Calculated properties

| Formula | Symmetry | Case | measured | Functional | Remark | Result |
|---|---|---|---|---|---|---|
| LiSr2CuO4 | P4/mmm | - | - | MACE-MPA-0 (machine-learned potential) | - | elastic stiffness coefficient c$_{44}$ 41.55 GPa; ν$_{VRH}$ 0.268; aggregate compressional wave velocity V$_P$ 5.977 km/s; shear sound speed (polycrystalline) 3.363 km/s; Debye temperature from elastic constants 465.8 K |
| CuLaSe$_2$ | No. 194 | - | - | HSE06 | - | energy at which optical absorption first reaches 10 per micrometre 3.631 eV; reflectivity at 589 nm 15.76 %; n(589 nm) 2.317; Im(ñ) at 589 nm 0.000; n(193 nm) 2.003; Im(ñ) at 193 nm 1.468 |
| CuLaGe | No. 187 | - | - | WC | - | computed electronic band gap 0.00 eV |
| V$_2$La$_2$C$_3$ | No. 12 | - | - | r2SCAN | - | DOS within ~0.2 eV of E$_F$ 0.593 states/eV per atom |
| Ge$_5$Si$_4$C | No. 44 | at 2.5 GPa | - | r2SCAN | - | DOS within ~0.2 eV of E$_F$ 0.036 states/eV per atom |
| orthorhombic Sb2Se3 | Pnma | +3% shear strain between [001] and [010] | unstrained Sb2Se3 (orthorhombic, Pnma): smallest direct gap 1.17 eV (298 K) | DD-RSH-CAM | - | computed min. direct gap 1.355 eV |
| Ti5FeZn4 | P4/mmm | - | - | PBEsol | - | volume per atom 14.4 Å3/atom |
| NiZrSi$_3$ | No. 65 | at 6 GPa | - | r2SCAN | - | DOS within ~0.2 eV of E$_F$ 0.195 states/eV per atom |
| Pt$_3$PdSi$_4$ | No. 2 | -3% uniaxial strain along [100] | - | HSE06 | - | computed electronic band gap 0.00 eV |
| Nb4GaC2P | P-6m2 | at 1.5 GPa | - | r2SCAN | - | volume per atom 14.0 Å3/atom |
| Ga$_4$V$_2$Sc | No. 139 | - | - | HSE06 | - | DOS within ~0.2 eV of E$_F$ 0.321 states/eV per atom; G$_{VRH}$ 88.98 GPa; Young's modulus E in the Hill approximation 218.2 GPa; elastic stiffness coefficient c$_{11}$ 232.1 GPa; elastic stiffness coefficient c$_{12}$ 115.9 GPa; elastic stiffness coefficient c$_{13}$ 57.12 GPa |
| SnSr$_2$BaO | No. 123 | - | - | BLYP | - | volume per atom 31.1 Å3/atom |
| AlGaNSb | No. 156 | - | - | r2SCAN | - | mass per unit volume 5.094 g/cc; ⟨d$_{NN}$⟩ 2.102 Å; a-axis length 3.136 Å; cell length c 8.896 Å; average N-site bond length (4 nearest neighbors) 1.931 Å |
| CdZnPbSe4 | I-4 | - | - | r2SCAN | - | m$_h$* (harmonic average over directions) 0.210 m₀ |
| defect chalcopyrite CdAl2S4 | I-4 | - | a = 5.56, c = 10.3 Å, density 3.06 g/cm³ (thiogallate) | r2SCAN | - | a-axis length 5.595 Å; cell length c 10.15 Å; mass per unit volume 3.080 g/cc; ⟨d$_{NN}$⟩ 2.297 Å |
| Zn$_{12}$Cr | No. 204 | - | - | r2SCAN | not the ground state; doubtful | volume per atom 15.0 Å3/atom |
| GaSc$_4$YN$_6$ | No. 10 | +4.5% uniaxial strain along [100], other dimensions held | - | r2SCAN | - | m$_h$* (harmonic average over directions) 0.411 m₀; total energy per atom referenced to zero strain 24.87 meV/atom; uniaxial normal stress (compression negative) 14.98 GPa |
| SiH$_8$ | No. 119 | at 1 GPa | - | HSE06+D3 | - | computed electronic band gap 8.32 eV |
| Sn (tin) | No. 223 | - | Sn (I41/amd): volume 27.05 Å³/atom (diffraction) | r2SCAN | - | volume per atom 27.8 Å3/atom |
| ordered YTe$_{0.5}$S$_{0.5}$ | No. 194 | - | - | PBEsol | - | bulk modulus 84 GPa |
| NiCdOS | No. 129 | - | - | BLYP | - | computed electronic band gap 0.00 eV |
| GdKTe$_2$ | No. 166 | - | - | MACE-MPA-0 (machine-learned potential) | - | elastic stiffness coefficient c$_{44}$ 15.83 GPa; ν$_{VRH}$ 0.258; aggregate compressional wave velocity V$_P$ 3.065 km/s; shear sound speed (polycrystalline) 1.750 km/s; Debye temperature from elastic constants 173.7 K |
| Al$_5$PtCo$_2$Ni$_2$ | No. 12 | - | - | PET-OMat-S (machine-learned potential) | - | ΔE$_f$ -0.67 eV atom⁻¹ |
| Nb3Ru | P4/mmm | - | - | LDA | - | DOS within ~0.2 eV of E$_F$ 0.568 states/eV per atom; ⟨v$_F$⟩ 5.347 10⁵ m/s |
| ScBiS3 | P-1 | P-1 order with 58% unlike pairs | - | HSE06 | - | computed electronic band gap 2.21 eV |
| LaGaB2O6 | R-3 | - | - | r2SCAN | - | mass per unit volume 4.925 g/cc; ⟨d$_{NN}$⟩ 1.547 Å; a-axis length 4.857 Å; cell length c 16.16 Å; average La-site bond length (6 nearest neighbors) 2.463 Å |
| MnFe3PdPt5 | Pmm2 | on the lattice of MnFe3PdNi5 | - | PBEsol | doubtful | aggregate compressional wave velocity V$_P$ 6.584 km/s; shear sound speed (polycrystalline) 3.358 km/s; Debye temperature from elastic constants 499.9 K |
| ordered ZnSiP$_{1.5}$As$_{0.5}$ | No. 5 | - | - | r2SCAN+D3(BJ)+SOC | - | m$_h$* (harmonic average over directions) 0.262 m₀ |
| TaSe2 | R-3m | +1.6% uniaxial strain along [1-100] | unstrained TaSe2 (3R, R-3m): a = 3.428, c = 19.1 Å (phase reported at Ta excess x 0.03-0.25); unstrained TaSe2 (CdCl2 type, R-3m): density 8.593 g/cm³ (powder, X-ray density) | r2SCAN+D3(BJ) | - | cell length c 19.17 Å; mass per unit volume 8.282 g/cc; ⟨d$_{NN}$⟩ 2.593 Å; minimum first-shell coordination distance d$_{min}$ of Ta 2.593 Å; maximum first-shell bond length around tantalum 2.601 Å; average strain perpendicular to the loading direction -0.276 % |
| Ge6S3Se2Te | Cm | +2.4% biaxial strain in the (001) plane | - | PBEsol | - | maximum first-shell bond length around sulfur 3.081 Å; strain perpendicular to the (001) plane -1.486 % |
| CdHgZn4S6 | P3m1 | - | - | MACE-MPA-0+D3(BJ) (machine-learned potential) | - | bulk modulus 68 GPa |
| TiSiC$_2$ | No. 186 | - | - | LDA | - | electron effective mass 0.66 m₀ |